At the HSE06 level, S-site Bi (BiS) (site 2 of 7) in HgAg4Ge2S7 [Cc] (1 in 14) (remark: doubtful: a missing or small moment may come from starting with too little spin, or none) shows a computed maximum bandgap in the neighbourhood of the Fermi energy of 0.396 eV, a computed E_LUMO − E_HOMO of 0.000 eV, a total magnetic moment per cell of 0.000 μ_B and a maximum spin magnetic moment on a single atom of 0.000 μ_B.

At the r2SCAN+rVV10 level, Mn-site Fe (FeMn) in MnMgC2O6 [R-3] (1 in 4) (remark: doubtful: the run may have ended in a false, metastable or unconverged electronic or spin state) shows a computed maximum bandgap in the neighbourhood of the Fermi energy of 1.734 eV and a computed E_LUMO − E_HOMO of 0.000 eV.

At the r2SCAN+D4+SOC level, MgCd6SeTe6 [R3m] shows a computed maximum bandgap in the neighbourhood of the Fermi energy of 0.972 eV and a computed E_LUMO − E_HOMO of 0.972 eV.

At the HISS level, a neutral Sn-on-Mn antisite (site 1 of 2) in MgMn2SnO6 [R3] (40-atom cell) (remark: doubtful) shows a computed maximum bandgap in the neighbourhood of the Fermi energy of 1.677 eV.

According to r2SCANh, Rb-site Ba (BaRb) in CrLiRb2Br6 [P-3m1] (1 in 6) has a computed maximum bandgap in the neighbourhood of the Fermi energy of 2.273 eV, a computed E_LUMO − E_HOMO of 0.337 eV, a total magnetic moment per cell of 10 μ_B and a maximum spin magnetic moment on a single atom of 3.276 μ_B.

At the HSE06 level, Si-site Ni (NiSi) in Zn2SiO4-V (1 in 4) (remark: doubtful: the moment doesn't fit the electron count, so bands are partly filled on this k-mesh) shows a computed maximum bandgap in the neighbourhood of the Fermi energy of 1.917 eV, a computed E_LUMO − E_HOMO of 0.000 eV, a total magnetic moment per cell of 3 μ_B and a maximum spin magnetic moment on a single atom of 2.059 μ_B. As measured, undoped Zn2SiO4 (willemite, R-3) has a band gap of 5.4 eV.

At the DD-r2SCANH level, In-site Ti (TiIn) in In2GeSiO7 [Cm] (1 in 6) shows a computed maximum bandgap in the neighbourhood of the Fermi energy of 3.153 eV, a computed E_LUMO − E_HOMO of 2.905 eV, a total magnetic moment per cell of 1 μ_B and a maximum spin magnetic moment on a single atom of 0.742 μ_B.

At the HSE06 level, Te-site Br (BrTe) in PdLi2TeO6 [R3] (1 in 4) (remark: doubtful) shows a computed maximum bandgap in the neighbourhood of the Fermi energy of 1.659 eV.

According to HSE06, a neutral Na self-interstitial (Na_i) in Sr4NaB3N6 [Im-3m] (28-atom cell) has a computed maximum bandgap in the neighbourhood of the Fermi energy of 2.413 eV and a computed E_LUMO − E_HOMO of 0.000 eV.

According to HSEsol, Cd-site Ni (NiCd) in CdCN2 [R-3m] (1 in 8) has a computed maximum bandgap in the neighbourhood of the Fermi energy of 3.221 eV, a computed E_LUMO − E_HOMO of 3.221 eV, a total magnetic moment per cell of 2 μ_B and a maximum spin magnetic moment on a single atom of 1.696 μ_B.

According to DD-r2SCANH, a neutral Sc monovacancy (VSc) (site 1 of 2) in ordered Sc0.5Al0.5N [R3m] (32-atom cell) (remark: doubtful) has a computed maximum bandgap in the neighbourhood of the Fermi energy of 1.580 eV.

At the LDA level, a neutral P self-interstitial (P_i) in Al2GaInP4 [I-4] (32-atom cell) shows a computed maximum bandgap in the neighbourhood of the Fermi energy of 0.322 eV and a computed E_LUMO − E_HOMO of 0.000 eV.

At the HSE06 level, Si-site Sn (SnSi) in ZnSiO3 ilmenite (25% Sn) shows a computed maximum bandgap in the neighbourhood of the Fermi energy of 4.975 eV and a computed E_LUMO − E_HOMO of 4.975 eV.

At the r2SCAN+SOC level, K-site Ca (CaK) in CdK2O2 [Pbcn] (1 in 16) shows a computed maximum bandgap in the neighbourhood of the Fermi energy of 1.676 eV and a computed E_LUMO − E_HOMO of 0.000 eV.

At the DD-r2SCANH level, Rb-site Cs (CsRb) in CuK4RbO2Se [P4/mmm] (1 in 4) (remark: doubtful) shows a computed maximum bandgap in the neighbourhood of the Fermi energy of 3.923 eV.

At the PBE0 level, Cu-site Co (CoCu) (site 2 of 2) in SnNiCu2O4 [P2/m] (6.25% Co) shows a computed maximum bandgap in the neighbourhood of the Fermi energy of 1.950 eV, a computed E_LUMO − E_HOMO of 1.950 eV, a total magnetic moment per cell of 18 μ_B and a maximum spin magnetic moment on a single atom of 2.002 μ_B.

According to HSE06, a neutral K monovacancy (VK) in TlKCl2 [R-3m] (28-atom cell) has a computed maximum bandgap in the neighbourhood of the Fermi energy of 4.317 eV, a computed E_LUMO − E_HOMO of 0.051 eV, a total magnetic moment per cell of 1 μ_B and a maximum spin magnetic moment on a single atom of 0.075 μ_B.

At the DD-RSH-CAM level, a neutral Te monovacancy (VTe) (next to 2 Be and 2 Cd) in Cd4BeTe5 [Imm2] (30-atom cell) shows a computed maximum bandgap in the neighbourhood of the Fermi energy of 2.181 eV and a computed E_LUMO − E_HOMO of 2.181 eV.

At the PBE0 level, SnMn4O8 [C2/m] (remark: not the ground state) shows a computed maximum bandgap in the neighbourhood of the Fermi energy of 3.571 eV, a computed E_LUMO − E_HOMO of 3.571 eV and a maximum spin magnetic moment on a single atom of 3.518 μ_B.

According to RS-DDH, Cr2CoGaO6 [R3] (remark: doubtful) has a computed maximum bandgap in the neighbourhood of the Fermi energy of 1.579 eV and a computed E_LUMO − E_HOMO of 1.579 eV.

At the r2SCAN level, K-site Ba (BaK) in Pb2K2Ge2O7 [P-3] (1 in 6) shows a computed maximum bandgap in the neighbourhood of the Fermi energy of 3.393 eV and a computed E_LUMO − E_HOMO of 0.000 eV.

At the r2SCAN level, a neutral Se monovacancy (VSe) in Al2CaS2Se2 [Cccm] (56-atom cell) shows a computed maximum bandgap in the neighbourhood of the Fermi energy of 2.579 eV and a computed E_LUMO − E_HOMO of 2.579 eV.

According to AM05, a neutral P monovacancy (VP) (site 5 of 6) in ordered In0.5Al0.5P [Pmm2] (24-atom cell) has a computed maximum bandgap in the neighbourhood of the Fermi energy of 0.572 eV and a computed E_LUMO − E_HOMO of 0.000 eV. Experimentally, In0.5Al0.5P (zincblende random alloy, F-43m) has a smallest direct gap of 2.6 eV (film, low-temperature optical absorption).

At the r2SCAN+D3(BJ)-ATM level, wurtzite-derived Zn2PN3 shows a computed maximum bandgap in the neighbourhood of the Fermi energy of 3.175 eV and a computed E_LUMO − E_HOMO of 3.175 eV. In experiments on it, the band gap is 3.7 eV (powder, diffuse reflectance).

At the B1WC level, Ta-site Sn (SnTa) in monoclinic TaLaO4 (1 in 4) shows a computed maximum bandgap in the neighbourhood of the Fermi energy of 4.290 eV, a computed E_LUMO − E_HOMO of 0.000 eV, a total magnetic moment per cell of 1 μ_B and a maximum spin magnetic moment on a single atom of 0.218 μ_B.

According to r2SCAN+D3(BJ)-ATM, a neutral Sr monovacancy (VSr) in TaSr3NaO6 [R-3c] (44-atom cell) has a computed maximum bandgap in the neighbourhood of the Fermi energy of 4.008 eV and a computed E_LUMO − E_HOMO of 0.032 eV.

According to HSE06, Ca substituting for Mg (site 2 of 2) in Mg2SnSiAs4 [I-4] (1 in 10) has a computed maximum bandgap in the neighbourhood of the Fermi energy of 1.849 eV and a computed E_LUMO − E_HOMO of 1.849 eV.

According to DD-RSH-CAM, a neutral Ca monovacancy (v_Ca) in VCa2O3 [C2/m] (48-atom cell) (remark: doubtful) has a computed maximum bandgap in the neighbourhood of the Fermi energy of 1.321 eV.

According to HSE06, In3Ga2P5 [Imm2] has a computed maximum bandgap in the neighbourhood of the Fermi energy of 1.702 eV and a computed E_LUMO − E_HOMO of 1.702 eV.

According to r2SCAN, S substituting for O (site 4 of 6) in In2CrMnO6 [P1] (1 in 18) has a computed maximum bandgap in the neighbourhood of the Fermi energy of 0.398 eV and a computed E_LUMO − E_HOMO of 0.398 eV.

At the HSE06 level, LaCsSTe [R3m] shows a computed maximum bandgap in the neighbourhood of the Fermi energy of 2.328 eV and a computed E_LUMO − E_HOMO of 2.328 eV.

At the r2SCAN level, a neutral Ge interstitial in RbGeVCl6 [P312] (27-atom cell) shows a computed maximum bandgap in the neighbourhood of the Fermi energy of 1.704 eV and a computed E_LUMO − E_HOMO of 0.112 eV.